Simulation summary

crystal  space group  functional  mean atomic volume [Å³ per atom]  experiment
hexagonal tantalum diboride  -  r2SCAN+rVV10  9  volume = 8.98 Å³/atom (diffraction)
Ba3La8BiF32  P1  PBE0  15  -